At the HSE06 fit to orders level, RbFeO2 (Cc) (transition: Curie) shows a mean-field Curie temperature by the fit to orders in HSE06 of 1257 K, a Curie-Weiss temperature by the fit to orders in HSE06 of -1294 K and a magnon bandwidth by the fit to orders in HSE06 of 132 meV.

At the HSE06 fit to orders level, pyrochlore Lu2V2O7 (transition: Curie) shows a mean-field Curie temperature by the fit to orders in HSE06 of 55 K, a Curie-Weiss temperature by the fit to orders in HSE06 of 55 K, a magnon bandwidth by the fit to orders in HSE06 of 38 meV and a spin-wave stiffness by the fit to orders in HSE06 of 57 meV Å². When Lu2V2O7 (Fd-3m) is measured, the Curie-Weiss temperature is 97.4 K (from the high-temperature magnetic susceptibility, on a powder).

At the HSE06 fit to orders level, MnFeO3 (P-1) (transition: Curie) shows a mean-field Curie temperature by the fit to orders in HSE06 of 582 K, a Curie-Weiss temperature by the fit to orders in HSE06 of -612 K, a magnon bandwidth by the fit to orders in HSE06 of 79 meV and a spin-wave stiffness by the fit to orders in HSE06 of 1100 meV Å².

At the HSE06 fit to orders level, BiMnO3 (C2/c) (transition: Curie) shows a mean-field Curie temperature by the fit to orders in HSE06 of 184 K, a Curie-Weiss temperature by the fit to orders in HSE06 of 184 K, a magnon bandwidth by the fit to orders in HSE06 of 50 meV and a spin-wave stiffness by the fit to orders in HSE06 of 43 meV Å². In experiments on BiMnO3 (monoclinic distorted perovskite), the Curie-Weiss temperature is 130 K (magnetic susceptibility).

At the HSE06 fit to orders level, VO2 (Pca2_1) (transition: Curie) shows a mean-field Curie temperature by the fit to orders in HSE06 of 159 K, a Curie-Weiss temperature by the fit to orders in HSE06 of 159 K, a magnon bandwidth by the fit to orders in HSE06 of 141 meV and a spin-wave stiffness by the fit to orders in HSE06 of 151 meV Å². Experiment gives VO2 (phase not stated) a Curie-Weiss temperature of -629 K (metallic phase above 340 K, magnetic susceptibility).

According to HSE06 fit to orders, SrFe5OsO11 (P6_3mc) (transition: Curie) has a mean-field Curie temperature by the fit to orders in HSE06 of 915 K, a Curie-Weiss temperature by the fit to orders in HSE06 of -942 K, a magnon bandwidth by the fit to orders in HSE06 of 266 meV and a spin-wave stiffness by the fit to orders in HSE06 of 240 meV Å².

According to HSE06 fit to orders, Cu2BeO4 (Fd-3m) (transition: Curie) has a mean-field Curie temperature by the fit to orders in HSE06 of 405 K, a Curie-Weiss temperature by the fit to orders in HSE06 of 405 K, a magnon bandwidth by the fit to orders in HSE06 of 184 meV and a spin-wave stiffness by the fit to orders in HSE06 of 22 meV Å².

According to HSE06 fit to orders, KLiLa5MoTc4O18 (P1) (transition: Curie) has a mean-field Curie temperature by the fit to orders in HSE06 of 1024 K, a Curie-Weiss temperature by the fit to orders in HSE06 of -902 K, a magnon bandwidth by the fit to orders in HSE06 of 216 meV and a spin-wave stiffness by the fit to orders in HSE06 of 1483 meV Å².